{"compound": "Sc2YN3", "space_group": "P-3m1", "method": "MACE-MPA-0 (machine-learned potential)", "remark": "without LO-TO splitting", "top zone-centre optical mode [cm⁻¹]": 626}
{"compound": "Cu2AgZn", "space_group": "Fm-3m", "method": "DFT-PBE", "remark": "without LO-TO splitting", "top zone-centre optical mode [cm⁻¹]": 187}
{"compound": "MoCo3", "space_group": "Pm-3m", "method": "DFT-PBEsol", "remark": "without LO-TO splitting", "top zone-centre optical mode [cm⁻¹]": 252}
{"compound": "ordered Hf0.25Zr0.75Se2", "space_group": "P-4m2", "method": "MACE-MPA-0 (machine-learned potential)", "remark": "without LO-TO splitting", "top zone-centre optical mode [cm⁻¹]": 205}
{"compound": "chalcopyrite CdGeAs2", "system": "under biaxial strain of +1.5% in the (001) plane", "method": "DFT-r2SCAN", "remark": "without LO-TO splitting", "top zone-centre optical mode [cm⁻¹]": 259, "experiment": "CdGeAs2 (I-42d): highest zone-centre phonon = 274 cm⁻¹ (at room temperature, by Raman scattering, on a slice of an ingot)"}
{"compound": "LaCuOSe", "space_group": "P4/nmm", "system": "+2% uniaxial strain along [100], other dimensions held", "method": "DFT-PBEsol", "remark": "without LO-TO splitting", "top zone-centre optical mode [cm⁻¹]": 426}
{"compound": "ordered Cd0.5Hg0.5S0.5Te0.5", "space_group": "P3m1", "system": "under biaxial strain of +1% in the (0001) plane", "method": "PW91", "remark": "without LO-TO splitting", "top zone-centre optical mode [cm⁻¹]": 249}
{"compound": "TaSiC2", "space_group": "P3m1", "method": "PET-MAD-S 1.6 (machine-learned potential)", "remark": "without LO-TO splitting", "top zone-centre optical mode [cm⁻¹]": 836}
{"compound": "AlB2-type ZrB2", "method": "PET-OMat-S (machine-learned potential)", "remark": "without LO-TO splitting", "top zone-centre optical mode [cm⁻¹]": 748}
{"compound": "PtZnAl2", "space_group": "P-3m1", "method": "PET-OMAD-S (machine-learned potential)", "remark": "without LO-TO splitting", "top zone-centre optical mode [cm⁻¹]": 269}
{"compound": "TiZr2O6", "space_group": "Immm", "system": "at 3 GPa", "method": "rigid-ion Morse (force field)", "remark": "without LO-TO splitting", "top zone-centre optical mode [cm⁻¹]": 873}
{"compound": "CuAlTi2O6", "space_group": "R3", "method": "DFT-PBE", "remark": "without LO-TO splitting", "top zone-centre optical mode [cm⁻¹]": 692}
{"compound": "cubic perovskite CsCdCl3", "system": "under biaxial strain of +2% in the (001) plane", "method": "DFT-PBEsol", "remark": "without LO-TO splitting", "top zone-centre optical mode [cm⁻¹]": 251}
{"compound": "wurtzite ZnTe", "space_group": "P63mc", "method": "DFT-PBEsol", "remark": "without LO-TO splitting", "top zone-centre optical mode [cm⁻¹]": 184, "experiment": "ZnTe (zinc blende, F-43m): highest zone-centre phonon = 177 cm⁻¹ (single crystal, 300 K, off-resonance Raman)"}
{"compound": "ordered In0.4Ga0.6N", "space_group": "R3m", "method": "PET-OMat-S (machine-learned potential)", "remark": "without LO-TO splitting", "top zone-centre optical mode [cm⁻¹]": 665}
{"compound": "AlN", "system": "[0001] axis strained by +2.4%, remaining dimensions unchanged", "method": "DFT-PBEsol", "remark": "without LO-TO splitting", "top zone-centre optical mode [cm⁻¹]": 692, "experiment": "AlN (F-43m): highest zone-centre phonon = 646 cm⁻¹ (film, infrared spectroscopic ellipsometry)"}